Compound, Space group, System, Functional, Remark, Result, lab value
rubidium platinum hydride (Rb2PtH6), Fm-3m, -, DFT-r2SCAN, -, K0 16 GPa, -
GeSiO4, P-6m2, at 2 GPa, PBE0, -, calculated E_gap 7.14 eV, -
Ti2N2O, Cmc21, at the lattice parameters of Ge2N2O, B3LYP, -, calculated E_gap 3.51 eV, -
tungsten zirconium silicide (W3ZrSi5), Cm, -, rev-vdW-DF2, -, formation energy -0.21 eV per atom, -
2H-SiC, P63mc, started as wurtzite, DFT-PBE, -, energy relative to the P3m1 phase 3.17 meV per atom, -
AuNiSn2 intermetallic, P3m1, -, SevenNet-l3i5 (machine-learned potential), -, lowest optical phonon frequency at Γ (imaginary shown as negative) 29.65 1/cm, -
BaPb3Al2Nb2O12, I4mm, -, SevenNet-l3i5 (machine-learned potential), without LO-TO splitting, ω_max(Γ) 856 1/cm, -
GeSi7, Pmm2, at 3 GPa, Tersoff (force field), without LO-TO splitting, ω_max(Γ) 553 1/cm, -
Ta2O5, Cm, -, DFT-r2SCAN, -, "lattice parameter a 12.67 angstrom; lattice parameter b 7.003 angstrom; cell parameter along the c axis 7.166 angstrom; mass density 8.155 g/cc; mean nearest-neighbour distance 1.939 angstrom; ∠(a, c) of the conventional cell 121.9 deg", Ta2O5 (rhombic): density = 8.2 g/cm³
Ag9InSnBi intermetallic, Amm2, "+1.5% [100] uniaxial strain, lateral dimensions fixed", DFT-PBE, -, DOS near EF (about ±0.4 eV) 0.283 states/eV per atom, -
GeSi3C3Sn, P3m1, -, rev-vdW-DF2, -, lattice parameter a 3.092 angstrom; cell parameter along the c axis 13.76 angstrom; mass density 4.540 g/cc; mean nearest-neighbour distance 2.010 angstrom; shortest bond length from Ge to its first coordination sphere 2.498 angstrom; longest Ge–neighbour distance in the first coordination sphere 2.498 angstrom, -
indium gallium scandium nitride (In2GaSc3N6), Cm, -, PET-MAD-S 1.6 (machine-learned potential), -, K0 111 GPa, -
scandium aluminum oxide (ScAlO3), R-3c, 20 GPa, PET-OMat-S (machine-learned potential), -, average volume per atom 8.9 A^3/atom, "ScAlO3 (Pnma) at ambient pressure: volume = 9.30 Å³/atom (293 K, diffraction)"
willemite-II Si3N4, -, uniaxial [001] strain of -1.5%, DFT-PBE, -, average volume per atom 9.7 A^3/atom, "unstrained Si3N4 (P63/m): volume = 10.39 Å³/atom (150 K, diffraction)"
AuCu3-type LaSn3, -, uniaxial [001] strain of +2.25%, DFT-PBEsol, without LO-TO splitting, ω_max(Γ) 147 1/cm, -
CrFe2Al, Fm-3m, -, DFT-PBEsol, doubtful, magnetic moment per atom 0.23 μB per atom, "saturation moment per atom = 0.417 μB (L21, 4.2 K)"